With DFT (PBE), we obtain for a (11-20)-oriented surface of Co1 Cu1 (P-6m2) (6.1 Å slab) an average DOS within approximately ±0.2 eV of the Fermi level of 1.073 states/eV per atom, a spin polarisation near the Fermi level of -74.75 % and a largest on-site spin moment of 1.894 Bohr magnetons. Calculations on an indium-for-germanium substitution (site 2 of 2) in C3 Ge2 Si3 Sn2 (R3m) (In doping level: 25%) with DFT (PBEsol) yield an average DOS within approximately ±0.4 eV of the Fermi level of 0.133 states/eV per atom. With DFT (r2SCAN), we obtain for a bismuth-for-tungsten substitution in Nb1 O4 W1 (P-6m2) (1-in-4 doping, with +1.5% equibiaxial strain parallel to (0001)) (remark: doubtful: it includes the strain energy of another functional's geometry) a substitution energy of 6.7 eV. With HSE06@PBE, we obtain for the (100) surface of Ag2Se (Cmcm) (4.5 Å film) a theoretical Eg of 2.7 eV. In experiments on bulk Ag2Se (P212121), the band gap is 0.2 eV (polycrystal). With HSE06@PBE, we obtain for a (0 1 0)-oriented surface of Al1 In2 N3 (Imm2) (5.1 Å slab) a theoretical Eg of 1.2 eV. Calculations on a (0 1 0)-oriented surface of germanium(IV) selenide (Fdd2) (15.5 Å slab) with DFT-LDA yield an electron affinity of 4.6 eV. With DFT (PBE), we obtain for the (11-20) surface of LiBC (P63/mmc) (4.1 Å film) an electron affinity of 3.5 eV. With PW91, we obtain for Si6CN7 (P1) (close pair) (remark: doubtful) a net spin magnetization integrated over the cell of 2 Bohr magnetons. With DFT (r2SCAN), we obtain for Cu2 Ga1 In1 O16 W4 (C2) a crystal density of 8.025 g cm⁻³, a mean distance to the closest neighbouring atom of 1.890 Å, a cell length a of 9.425 Å, a unit-cell edge length b of 11.54 Å, a lattice parameter c of 4.957 Å and a cell angle beta (conventional cell) of 91.11 °. With mBJ, we obtain for a neutral B vacancy (site 4 of 4) in B6N5P (R3) (48-atom cell) a theoretical widest gap in the density of states around EF of 3.965 eV and a theoretical ε(lowest unoccupied) − ε(highest occupied) of 0.594 eV. With SCC-DFTB (tight binding), we obtain for fcc metallic silver a volume of 19 Å3/atom. In the lab, Ag (Fm-3m) shows a volume of 17.05 Å³/atom (293 K, diffraction). With DFT (PBEsol), we obtain for a (1 1 0)-oriented surface of B2 nickel monoaluminide (Pm-3m) (12.1 Å slab) a surface energy σ of 1.8 J m⁻².